Calculated properties

With LAK, we obtain for NbRu2Pt [P4/mmm] a volume of 15.3 Å³/atom.

Calculations on PtMoTiHf [#99] with MACE-MPA-0 (machine-learned potential) yield a volume of 17.0 Å³/atom.

Calculations on WMoSn [I4/mmm] (+0.5% biaxial strain in the (001) plane) with r²SCAN yield a volume of 18.8 Å³/atom.

With GGA-PBEsol, we obtain for ZnCu2Ni [#123] a volume of 11.4 Å³/atom. Measurements on it find a volume of 12.01 Å³/atom (diffraction).

With HSE, we obtain for Ge4SiC3 [#156] a volume of 14.8 Å³/atom.

Calculations on BiSbTe3 [#10] (at 1 GPa) with rVV10 yield a volume of 34.3 Å³/atom.

With HISS, we obtain for SiGe7 [P-4m2] (-1% uniaxial strain along [110]) a volume of 22.0 Å³/atom.

With CHGNet 0.3.0+D3(BJ) (machine-learned potential), we obtain for MoTiY2O8 [#82] a volume of 12.3 Å³/atom.

With r²SCAN, we obtain for PdRb2H6 [#225] (+0.8% uniaxial strain along [110]) a volume of 17.3 Å³/atom.

With PET-OMAD-S+D3(BJ) (machine-learned potential), we obtain for ordered In0.25Ga0.25Al0.5N [#166] (-2% uniaxial strain along [0001]) a volume of 9.3 Å³/atom.

Calculations on Hf2Zr2O [P-3m1] with LDA yield a volume of 17.7 Å³/atom.

Calculations on Hf3As4 [#220] with r2SCAN+SOC yield a volume of 19.0 Å³/atom.

With r2SCAN+D3(BJ)-ATM, we obtain for pyrochlore Sc2Si2O7 (-3% biaxial strain in the (111) plane) a volume of 8.7 Å³/atom. When unstrained Sc2Si2O7 (C2/m) is measured, the volume is 11.47 Å³/atom (diffraction).

Calculations on ZnSrO2 [#166] (+1.2% biaxial strain in the (0001) plane) with PBEsol+D3(BJ) yield a volume of 18.4 Å³/atom. Experiment gives unstrained ZnSrO2 (Pnma) a volume of 13.90 Å³/atom (diffraction).

With PET-OMat-S (machine-learned potential), we obtain for NbHf3C2N2 [#65] a volume of 11.9 Å³/atom.

With HSE, we obtain for Al3Ru2 [#139] a volume of 13.4 Å³/atom.

Calculations on Ga2Se2Te [#109] with GGA-PBEsol yield a volume of 28.2 Å³/atom. In experiments on Ga2Se2Te (I41md), the volume is 28.26 Å³/atom (diffraction).

With SevenNet-0 (machine-learned potential), we obtain for IrZn2 [Fm-3m] a volume of 17.8 Å³/atom.

Calculations on HfZrSe2Te2 [C2/m] (-0.8% biaxial strain in the (100) plane) with r2SCAN+rVV10 yield a volume of 28.3 Å³/atom.

Calculations on BiBa2KO5 [#71] with SevenNet-l3i5 (machine-learned potential) yield a volume of 19.8 Å³/atom.

Calculations on černýite (SnCdCu2S4) (-1.2% uniaxial strain along [001]) with PET-OMAD-S (machine-learned potential) yield a volume of 20.6 Å³/atom.

With r²SCAN, we obtain for SnInLaY [#216] a volume of 28.9 Å³/atom.

Calculations on Ag2ZnCa3 [#123] with TM yield a volume of 24.3 Å³/atom.

Calculations on ZnAg5 [#187] with LAK yield a volume of 18.7 Å³/atom.